{"compound": "PrBi2O4I", "space_group": "#123", "system": "+1% [100] uniaxial strain", "method": "HSE", "largest spin moment on one atom [μB]": 1.919}
{"compound": "WMoN2", "space_group": "P3m1", "system": "+0.75% uniaxial strain along [0001]", "method": "GGA-PBEsol", "mean transverse strain [%]": -0.314}
{"compound": "VAsBr", "space_group": "P3m1", "system": "+2% uniaxial strain along [1-100], other dimensions held", "method": "PBE+D3(BJ)", "mean distance to the nearest neighbour [Å]": 2.491, "shortest distance from As to its first shell of neighbours [Å]": 2.460, "longest distance from As to its first shell of neighbours [Å]": 2.481}
{"compound": "TlPbI3", "space_group": "Cmcm", "system": "+4.5% shear strain between [001] and [100]", "method": "GGA-PBEsol", "mean electron effective mass [m_e]": 0.35}
{"compound": "CuO", "space_group": "#131", "method": "r²SCAN", "density of states within about 0.2 eV of the Fermi level [states/eV per atom]": 0.552, "mean Fermi velocity [10⁵ m/s]": 2.969}
{"compound": "Ta2NbSi6", "space_group": "C222", "method": "optB88-vdW", "remark": "doubtful: it includes the strain energy of another functional's geometry", "formation energy [eV/atom]": -0.35}
{"compound": "Ag2InSn", "space_group": "P-6m2", "system": "-0.75% uniaxial strain along [0001]", "method": "GGA-PBEsol", "remark": "doubtful", "mean Fermi velocity [10⁵ m/s]": 9.441}
{"compound": "Sr2NbPbO6", "space_group": "#123", "method": "MACE-MPA-0 (machine-learned potential)", "volume [Å³/atom]": 15.4}
{"compound": "GeHfO4", "space_group": "#65", "system": "-1.6% [001] uniaxial strain", "method": "HSE06@PBE", "theoretical smallest direct gap [eV]": 3.251}
{"compound": "CsKFe4As4", "space_group": "#65", "system": "[100] axis strained by -2.25%, remaining dimensions unchanged", "method": "GGA-PBE", "net magnetic moment [μB/atom]": 0.33}
{"compound": "Ba2SnTiO6", "space_group": "P4/mmm", "system": "started as Pmmm", "method": "GGA-PBE", "density [g/cm³]": 6.495, "mean distance to the nearest neighbour [Å]": 2.183, "lattice constant a [Å]": 4.102, "lattice constant c [Å]": 8.163, "shortest distance from Sn to another atom [Å]": 2.051}
{"compound": "Hf3Zr3C2N2", "space_group": "#6", "system": "+1.6% (010) biaxial strain, out-of-plane dimension fixed", "method": "PET-OMAD-S (machine-learned potential)", "energy relative to the unstrained cell [meV/atom]": 8.902, "mean in-plane stress, positive in tension [GPa]": 6.115}
{"compound": "RhCu", "space_group": "Pmma", "system": "+2.4% uniaxial strain along [010]", "method": "MACE-MPA-0 (machine-learned potential)", "volume [Å³/atom]": 13.3}
{"compound": "Re2WMoTe8", "space_group": "#6", "system": "P = 6 GPa", "method": "PBE+D3(BJ)", "longest distance from Te to its first shell of neighbours [Å]": 2.774, "change in volume [%]": -8.898}
{"compound": "Sn2GeSi5", "space_group": "#35", "method": "PET-OMAD-S (machine-learned potential)", "shear modulus (Hill average) [GPa]": 33.97, "Young's modulus (Hill average) [GPa]": 87.54, "Poisson's ratio (Hill average)": 0.289, "Vickers hardness (empirical estimate) [GPa]": 5.129, "longitudinal speed of sound in a polycrystal [km/s]": 5.363, "transverse speed of sound in a polycrystal [km/s]": 2.923}
{"compound": "Bi4Te3Se3", "system": "sheet", "method": "GGA-PBE", "mean electron effective mass [m_e]": 0.10}
{"compound": "LuNi2B2C", "space_group": "I4/mmm", "system": "+1.2% biaxial strain in the (110) plane", "method": "optB88-vdW", "density of states within about 0.2 eV of the Fermi level [states/eV per atom]": 0.504, "energy relative to the unstrained cell [meV/atom]": 3.464, "mean in-plane stress, positive in tension [GPa]": 4.609}
{"compound": "Zn4CdS5", "space_group": "#119", "method": "revPBE", "theoretical smallest direct gap [eV]": 2.015, "measured": "Zn4CdS5 (alloy, F-43m): band gap = 3.25 eV (film, 190 nm, optical absorption)"}
{"compound": "YZnFeO4", "space_group": "R3m", "method": "GGA-PBEsol", "theoretical band gap [eV]": 0.00}
{"compound": "rock-salt TiN", "space_group": "Fm-3m", "system": "+1% biaxial strain in the (110) plane", "method": "GGA-PBEsol", "density [g/cm³]": 5.445, "mean distance to the nearest neighbour [Å]": 2.108, "shortest distance from Ti to its first shell of neighbours [Å]": 2.108, "longest distance from Ti to its first shell of neighbours [Å]": 2.124, "strain normal to the (110) plane [%]": -0.583, "measured": "unstrained TiN (cubic, Fm-3m): density = 5.4 g/cm³ (293 K)"}
{"compound": "Ga3AlO6", "space_group": "#8", "system": "-2% [010] uniaxial strain", "method": "HSE06@PBE", "theoretical band gap [eV]": 4.61, "measured": "Al0.5Ga1.5O3 (alloy, monoclinic beta, C2/m): band gap = 5.15 eV (film, XPS energy loss onset)"}
{"compound": "EuAg8P4", "space_group": "#87", "method": "PBE+U", "largest spin moment on one atom [μB]": 6.730}
{"compound": "In5PSb4", "space_group": "#160", "method": "PET-OMat-S (machine-learned potential)", "volume [Å³/atom]": 34.5}
{"compound": "InAgF2Cl2", "space_group": "#99", "method": "GGA-PBE", "density of states within about 0.2 eV of the Fermi level [states/eV per atom]": 0.187}